r²SCAN gives LiNi2Ga3 [Immm] an atomic volume of 12.3 Å3/atom.

r²SCAN+rVV10 gives Pb<sub>3</sub>I<sub>2</sub>Cl<sub>4</sub> [R-3m] an atomic volume of 33.3 Å3/atom.

r²SCAN gives Yb3Ga8 [Immm] an atomic volume of 20.2 Å3/atom.

r²SCAN+rVV10 gives Bi<sub>2</sub>CsClF<sub>6</sub> [C2/m] an atomic volume of 17.7 Å3/atom.

r²SCAN+rVV10 predicts that RePbO<sub>4</sub>I [P3m1] has an atomic volume of 24.5 Å3/atom.

r²SCAN gives Sn<sub>3</sub>CuMg<sub>5</sub> [P3m1] an atomic volume of 24.4 Å3/atom.

PBEsol gives PaKF<sub>6</sub> [Fm-3m] an atomic volume of 26.6 Å3/atom.

r²SCAN+rVV10 gives SnRb<sub>2</sub>O<sub>3</sub> [Cmcm] an atomic volume of 18.8 Å3/atom.

PBE predicts that In<sub>6</sub>Pt<sub>2</sub>Te [I4/mmm] has an atomic volume of 26.3 Å3/atom.

vdW-DF3-opt2 gives RuRbP [P4/nmm] an atomic volume of 28.8 Å3/atom.

r²SCAN predicts that Y2Sc4TlPbC2 [I4/mmm] has an atomic volume of 20.4 Å3/atom.

LDA gives Pd<sub>2</sub>LaSi<sub>2</sub> [I4/mmm] an atomic volume of 17.4 Å3/atom.

r²SCAN predicts that Zn<sub>2</sub>Nb [Fd-3m] has an atomic volume of 14.8 Å3/atom. Experiment gives Zn2Nb (P63/mmc) a volume of 15.02 Å³/atom (diffraction).

r²SCAN+rVV10 predicts that Tl<sub>2</sub>Na<sub>2</sub>SiTe<sub>4</sub> [Ibam] has an atomic volume of 36.0 Å3/atom.

r²SCAN predicts that TaCuO<sub>2</sub>F<sub>2</sub> [Cmcm] has an atomic volume of 13.1 Å3/atom.

HSE06 gives IrPS [P2<sub>1</sub>3] an atomic volume of 14.9 Å3/atom.